Simulation summary

When LaAg3In2 (P6_3/mmc) is calculated with HSE06 hybrid DFT, the calculated band-gap energy is 0.0 eV.
Experiment gives Ag (phase not stated) a band gap of 0 eV (a metal, no gap). When Ag (Im-3m) is calculated with DFT (PBEsol), the calculated band-gap energy is 0.0 eV.
Measurements on GaN (F-43m) find a band gap of 3.24 eV (zincblende, 300 K, direct). When zinc-blende gallium(III) nitride (F-43m) is calculated with rSCAN, the calculated band-gap energy is 2.3 eV.
When the (110) surface of Ra2Si (Fm-3m) (11.4 Å film) is calculated with HSE06 hybrid DFT, the calculated band-gap energy is 0.2 eV.
When CaMg2S3(010) surface (Immm) (13.5 Å thick) is calculated with DFT (PBEsol), the calculated band-gap energy is 3.1 eV.
When RuCuPt3Al2 (I4mm) is calculated with HSE06 hybrid DFT, the calculated band-gap energy is 0.0 eV.
We ran DFT-LDA on Y2Co2Ga (P4/mbm) and found that its calculated band-gap energy is 0.0 eV.
Measurements on bulk IrIn3 (P42/mnm) find a band gap of 0 eV (metallic, no gap). We ran HSE06 hybrid DFT on IrIn3(010) surface (Cmcm) (9.6 Å thick) and found that its calculated band-gap energy is 0.0 eV.
Measurements on Cd0.5Zn0.5S0.5Se0.5 (wurtzite, P63mc) find a band gap of 2.43 eV (film, 300 K, optical transmission). We ran HISS on CdZnSSe(100) surface (Pmn2_1) (14.2 Å thick) and found that its calculated band-gap energy is 3.0 eV.
When a (001) film of TiGa2 (about 12 Å thick, with In for the outermost Ga) is calculated with DFT-LDA, the calculated band-gap energy is 0.0 eV.
We ran optPBE-vdW on CdHgIn8Sb8Se2 (Cm) and found that its calculated band-gap energy is 0.0 eV.
We ran DFT-LDA on UNi2P2(100) surface (I4/mmm) (3.7 Å thick) and found that its calculated band-gap energy is 0.0 eV.